Crystal	Space group	System	Theory	Remark	Result	expt.
V$_4$Se$_3$S$_3$Te$_2$	-	two-dimensional (2D) nanosheet	PBE+D3(BJ)	-	N(E) within ~0.2 eV of E$_F$ 0.559 states/eV per atom; near-E$_F$ spin polarization -7.96 %; largest local spin magnetic moment μ$_{spin}$ 0.848 μB	-
PtSb$_2$	Pa-3	in the unit cell of PtBi$_2$	PBE	-	lowest zone-centre optic mode frequency (negative when imaginary) 62.99 cm^-1	-
AgInAsCl	P3m1	-2% biaxial strain in the (0001) plane	PBEsol	-	ΔE vs. the undeformed cell 5.719 meV per atom; avg. in-plane stress (+ = tension) -1.707 GPa	-
NbTeSe	-	sheet	WC	doubtful	vacuum work function 5.3 eV	-
PbSrTi$_2$O$_6$	Fm-3m	-	r2SCAN	-	volume 12 A^3/atom	-
WMoSe$_4$	P-6m2	+3.6% equibiaxial strain in (0001)	PBE+D3(BJ)	-	lattice constant a 3.397 angstrom; c-axis lattice parameter 12.59 angstrom; D$_{calc}$ 7.863 g/cm³; mean nearest-neighbour distance 2.557 angstrom; minimum first-shell distance around W 2.560 angstrom; maximum distance from W to its first-shell neighbors 2.560 angstrom	-
Mg$_7$CuO$_8$	P2/m	-	r2SCAN+rVV10	-	net magnetic moment μ 0.1 μB/atom	-
rock-salt CdTe	-	-	rev-vdW-DF2	-	N(E) within ~0.2 eV of E$_F$ 0.445 states/eV per atom; average Fermi velocity 5.522 10⁵ m/s	-
Mo3ReS8	Imm2	+1.8% shear strain between [001] and [010]	PBE	-	calculated band gap 0.0 eV	-
MgZn2Se3	Imm2	-	LDA	-	D$_{calc}$ 4.732 g/cm³; mean nearest-neighbour distance 2.436 angstrom; lattice constant a 4.006 angstrom; unit-cell parameter b 12.05 angstrom; c-axis lattice parameter 5.697 angstrom; average nearest-neighbor distance at the 4-coordinate Se site 2.461 angstrom	-
KCaWNbO6	F-43m	at 10 GPa	PBE	-	calculated band gap 0.0 eV	-
AgTlSe$_2$	R-3m	-	PET-OMat-S (machine-learned potential)	-	Debye characteristic temperature from elastic data 157.8 K	-
NdMo$_3$Fe$_9$	Imm2	-	PBE	-	volume 14 A^3/atom	-
SnRuSr$_2$O$_6$	I4/m	-	MACE-MPA-0 (machine-learned potential)	without LO-TO splitting	highest Γ-point phonon frequency 681 cm^-1	-
Li2Ag	P6/mmm	-	PET-OMat-S (machine-learned potential)	-	elastic constant C$_{44}$ 9.08 GPa; ν (Hill average) 0.323; longitudinal wave velocity of the polycrystalline aggregate 3.519 km/s; polycrystalline transverse sound velocity 1.798 km/s; Debye characteristic temperature from elastic data 236.6 K	-
A7 Sb	-	uniaxial strain ε = +1% along [11-20]	PET-OMAD-S (machine-learned potential)	-	volume 30 A^3/atom	unstrained Sb (R-3m): volume 30.14 Å³/atom (diffraction)
W$_2$SSe$_3$	-	two-dimensional (2D) nanosheet	PBEsol	-	harmonic average of the effective mass of holes over crystal directions 0.410 mₑ	-
Mn2SeTe	P-6m2	-	r2SCAN	-	largest local spin magnetic moment μ$_{spin}$ 4.299 μB	-
HfZrO$_4$	P2$_1$/m	biaxially strained by +2% in the (001) plane, cell otherwise fixed	PBEsol	-	ΔE vs. the undeformed cell 9.971 meV per atom; avg. in-plane stress (+ = tension) 7.340 GPa	-
BiAlNi$_3$	P$\bar{6}$m2	-	PBE	-	volume 16 A^3/atom	-
RuNiSi$_2$	P2$_1$	-3% strain along the [001] axis, no transverse cell relaxation	MACE-MPA-0 (machine-learned potential)	without LO-TO splitting	highest Γ-point phonon frequency 400 cm^-1	-
WTa$_3$S$_3$Se$_5$	Pm	-	PBE+D3(BJ)	-	formation energy from the elements -0.9 eV per atom	-
simple cubic Bi	-	-	rVV10	-	N(E) within ~0.2 eV of E$_F$ 0.604 states/eV per atom; average Fermi velocity 15.66 10⁵ m/s	-
Au	Im-3m	-	PET-MAD-S 1.6 (machine-learned potential)	-	elastic constant C$_{11}$ 107.0 GPa; elastic constant C$_{12}$ 124.8 GPa; elastic constant C$_{44}$ 51.38 GPa	-